[r2SCAN] Ti4MoIr5 in P4/mmm, tetragonal: formation energy per atom = -0.78 eV atom⁻¹
[r²SCAN+SOC] VPd6Cu5 in Cmmm (remark: doubtful: it includes the strain energy of another functional's geometry): formation energy per atom = -0.17 eV atom⁻¹
[PBEsol] Mo3InS3 in P63/m: formation energy per atom = -0.57 eV atom⁻¹
[BEEF-vdW] In3Ga2As3Sb2 in Imm2, orthorhombic (remark: doubtful: it includes the strain energy of another functional's geometry): formation energy per atom = -0.15 eV atom⁻¹
[r²SCAN+rVV10+SOC] TiSnTaS6 in Cm: formation energy per atom = -1.12 eV atom⁻¹
[r2SCAN] TaNb3W5 in Imm2: formation energy per atom = -0.05 eV atom⁻¹
[LDA] La2Sb in P4/nmm, tetragonal (remark: doubtful: it includes the strain energy of another functional's geometry): formation energy per atom = -0.88 eV atom⁻¹ [experiment: La2Sb (I4/mmm): formation enthalpy -293.8 kJ/mol (300 K, direct-reaction isoperibol calorimetry)]
[r²SCAN-L] NbNi2Zn3 in P4/mmm, tetragonal (remark: doubtful: it includes the strain energy of another functional's geometry): formation energy per atom = -0.18 eV atom⁻¹
[LDA] IrRh8 in I4/mmm, tetragonal (remark: doubtful: it includes the strain energy of another functional's geometry): formation energy per atom = 0.01 eV atom⁻¹
[revTPSS] Sn2PtS5Se in Cm, monoclinic (remark: doubtful: it includes the strain energy of another functional's geometry): formation energy per atom = -0.45 eV atom⁻¹
[r2SCAN] RuRh3Co2 in P3m1: formation energy per atom = 0.07 eV atom⁻¹
[OFR2] Mn2AuC in R-3m, rhombohedral (remark: doubtful: it includes the strain energy of another functional's geometry): formation energy per atom = -0.12 eV atom⁻¹
[r²SCAN+D3(BJ)] Hf5S5Se3Te2 in Cm, monoclinic, two-dimensional crystal, 1L: formation energy per atom = -1.52 eV atom⁻¹
[HSE06] Co6Cu in C2/m, monoclinic (remark: doubtful: it includes the strain energy of another functional's geometry): formation energy per atom = -0.03 eV atom⁻¹
[PET-OMat-S (machine-learned potential)] Mn2FeGe in F-43m, cubic: formation energy per atom = -0.15 eV atom⁻¹
[LDA] Ag5Cu3 in C2/m, monoclinic (remark: doubtful: it includes the strain energy of another functional's geometry): formation energy per atom = 0.10 eV atom⁻¹